RbF (space group Pm-3m) / PBE / D<sub>calc</sub> 4.210 g cm⁻³ / average distance from each atom to its closest neighbor 2.991 angstrom / a-axis lattice constant 3.454 angstrom / closest interatomic contact involving rubidium 2.991 angstrom; vs expt.: RbF (NaCl structure, Fm-3m): density = 3.844 g/cm³ (298 K, X-ray density, X-ray diffraction)
SnMg<sub>6</sub>O<sub>7</sub> (space group R-3m) / PBEsol / D<sub>calc</sub> 4.385 g cm⁻³ / average distance from each atom to its closest neighbor 2.143 angstrom / a-axis lattice constant 3.031 angstrom / unit-cell parameter c 53.78 angstrom / average nearest-neighbor distance at the 6-coordinate Sn site 2.485 angstrom
ZnCu2 (space group I4/mmm) / r²SCAN / D<sub>calc</sub> 8.766 g cm⁻³ / average distance from each atom to its closest neighbor 2.500 angstrom / a-axis lattice constant 2.899 angstrom / unit-cell parameter c 8.674 angstrom / average nearest-neighbor distance at the 14-coordinate Zn site 2.678 angstrom
In (space group C2/m) / PBE / D<sub>calc</sub> 6.857 g cm⁻³ / average distance from each atom to its closest neighbor 3.208 angstrom / a-axis lattice constant 5.231 angstrom / lattice constant b 3.715 angstrom / unit-cell parameter c 3.447 angstrom / angle between the a and c axes of the conventional cell 123.9 deg; vs expt.: In (distorted ccp, I4/mmm): density = 7.31 g/cm³
NbHf<sub>5</sub>N<sub>6</sub> (space group P-3m1) / r²SCAN / D<sub>calc</sub> 13.02 g cm⁻³ / average distance from each atom to its closest neighbor 2.237 angstrom / a-axis lattice constant 3.178 angstrom / unit-cell parameter c 15.59 angstrom / average nearest-neighbor distance at the 6-coordinate Hf site 2.245 angstrom
AlInSb<sub>2</sub> (space group P3m1) / PBE / D<sub>calc</sub> 4.817 g cm⁻³ / average distance from each atom to its closest neighbor 2.744 angstrom / a-axis lattice constant 4.531 angstrom / unit-cell parameter c 7.472 angstrom / average nearest-neighbor distance at the 4-coordinate Al site 2.736 angstrom
Rh<sub>5</sub>Sc (space group P6/mmm) / PBE / D<sub>calc</sub> 9.431 g cm⁻³ / average distance from each atom to its closest neighbor 2.648 angstrom / a-axis lattice constant 5.123 angstrom / unit-cell parameter c 4.334 angstrom / Rh-site bond distance averaged over the first neighbor shell 2.603 angstrom
WNbC (space group P3m1) / PBEsol / D<sub>calc</sub> 12.29 g cm⁻³ / average distance from each atom to its closest neighbor 2.132 angstrom / a-axis lattice constant 3.078 angstrom / unit-cell parameter c 4.755 angstrom / average nearest-neighbor distance at the 3-coordinate Nb site 2.169 angstrom
C15 Ni<sub>2</sub>Ca, -1.2% biaxial strain in the (001) plane / PBE / D<sub>calc</sub> 5.670 g cm⁻³ / average distance from each atom to its closest neighbor 2.662 angstrom / shortest Ni–X distance (X in the first shell) 2.515 angstrom / first-shell Ni bond distance (max.) 2.546 angstrom / out-of-plane strain normal to (001) 1.198 %
ZnSnO<sub>2</sub> (space group P4/nmm) / rev-vdW-DF2 / D<sub>calc</sub> 5.936 g cm⁻³ / average distance from each atom to its closest neighbor 2.079 angstrom / a-axis lattice constant 3.887 angstrom / unit-cell parameter c 8.003 angstrom / average nearest-neighbor distance at the 4-coordinate Zn site 2.020 angstrom
BiAgLi<sub>2</sub> (space group F-43m), +1.5% uniaxial strain along [001] / r²SCAN / D<sub>calc</sub> 7.038 g cm⁻³ / average distance from each atom to its closest neighbor 2.938 angstrom / shortest Ag–X distance (X in the first shell) 2.938 angstrom / first-shell Ag bond distance (max.) 2.938 angstrom / average transverse strain -0.686 %
MoWSe<sub>6</sub> (space group P4/mmm) / PBE / D<sub>calc</sub> 5.176 g cm⁻³ / average distance from each atom to its closest neighbor 2.467 angstrom / a-axis lattice constant 6.994 angstrom / unit-cell parameter c 4.942 angstrom / average nearest-neighbor distance at the 2-coordinate Se site 2.472 angstrom
NbYO<sub>4</sub> (space group P-4m2) / PBEsol / D<sub>calc</sub> 6.040 g cm⁻³ / average distance from each atom to its closest neighbor 2.088 angstrom / a-axis lattice constant 3.555 angstrom / unit-cell parameter c 5.347 angstrom / average nearest-neighbor distance at the 4-coordinate Y site 2.164 angstrom; vs expt.: NbYO4 (C2/c): density = 5.52 g/cm³
MnSe (space group R-3m) / PBEsol / D<sub>calc</sub> 5.979 g cm⁻³ / average distance from each atom to its closest neighbor 2.649 angstrom / a-axis lattice constant 3.752 angstrom / unit-cell parameter c 9.153 angstrom / average nearest-neighbor distance at the 6-coordinate Se site 2.649 angstrom; vs expt.: MnSe (cubic, Fm-3m): density = 5.59 g/cm³ (288 K)
MgZrO3 (space group I4/mcm) / PBEsol / D<sub>calc</sub> 4.395 g cm⁻³ / average distance from each atom to its closest neighbor 2.107 angstrom / a-axis lattice constant 5.564 angstrom / unit-cell parameter c 7.984 angstrom / average nearest-neighbor distance at the 8-coordinate Mg site 2.568 angstrom
TaHfSi<sub>4</sub> (space group F222) / PBE / D<sub>calc</sub> 8.494 g cm⁻³ / average distance from each atom to its closest neighbor 2.592 angstrom / a-axis lattice constant 4.946 angstrom / lattice constant b 8.507 angstrom / unit-cell parameter c 8.768 angstrom / average nearest-neighbor distance at the 10-coordinate Ta site 2.768 angstrom
W<sub>3</sub>TiC<sub>2</sub> (space group P6<sub>3</sub>/mmc) / PBEsol / D<sub>calc</sub> 13.74 g cm⁻³ / average distance from each atom to its closest neighbor 2.248 angstrom / a-axis lattice constant 3.007 angstrom / unit-cell parameter c 19.25 angstrom / average nearest-neighbor distance at the 12-coordinate Ti site 2.945 angstrom
Mg<sub>5</sub>S<sub>4</sub>Se (space group R3m) / PBEsol / D<sub>calc</sub> 2.352 g cm⁻³ / average distance from each atom to its closest neighbor 2.456 angstrom / a-axis lattice constant 4.045 angstrom / unit-cell parameter c 49.14 angstrom / average nearest-neighbor distance at the 4-coordinate Mg site 2.471 angstrom
B2 PdTi (space group Pm-3m) / PBE / D<sub>calc</sub> 8.004 g cm⁻³ / average distance from each atom to its closest neighbor 2.750 angstrom / a-axis lattice constant 3.175 angstrom / average nearest-neighbor distance at the 8-coordinate Pd site 2.750 angstrom; vs expt.: a = 3.18 Å (diffraction)
Zr<sub>2</sub>PbSrO<sub>6</sub> (space group P4/mmm) / PBEsol / D<sub>calc</sub> 6.719 g cm⁻³ / average distance from each atom to its closest neighbor 2.236 angstrom / a-axis lattice constant 4.137 angstrom / unit-cell parameter c 8.279 angstrom / average nearest-neighbor distance at the 6-coordinate Zr site 2.069 angstrom
θ-TaN (space group P-6m2) / PBE / D<sub>calc</sub> 14.82 g cm⁻³ / average distance from each atom to its closest neighbor 2.236 angstrom / a-axis lattice constant 2.950 angstrom / unit-cell parameter c 2.898 angstrom / average nearest-neighbor distance at the 6-coordinate Ta site 2.236 angstrom; vs expt.: a = 2.933, c = 2.864 Å (WC type, formed under pressure); TaN (hexagonal, P-62m): density = 14.1 g/cm³ (directly measured, not X-ray density)
cubic double perovskite GaSr<sub>2</sub>SbO<sub>6</sub> / r²SCAN / D<sub>calc</sub> 6.265 g cm⁻³ / average distance from each atom to its closest neighbor 2.134 angstrom / a-axis lattice constant 7.887 angstrom / average nearest-neighbor distance at the 6-coordinate Ga site 1.974 angstrom; vs expt.: a = 7.892 Å (cubic); GaSr2SbO6 (tetragonal, I4/m): density = 6.22 g/cm³
SnIn<sub>2</sub>CdO<sub>6</sub> (space group P-6m2) / PBE+D3(BJ) / D<sub>calc</sub> 6.552 g cm⁻³ / average distance from each atom to its closest neighbor 2.092 angstrom / a-axis lattice constant 3.589 angstrom / unit-cell parameter c 12.65 angstrom / average nearest-neighbor distance at the 2-coordinate Sn site 1.998 angstrom
MoSeTe (space group P3m1), P3m1 order with 14% unlike pairs / rev-vdW-DF2 / D<sub>calc</sub> 7.284 g cm⁻³ / average distance from each atom to its closest neighbor 2.612 angstrom / a-axis lattice constant 3.425 angstrom / unit-cell parameter c 27.16 angstrom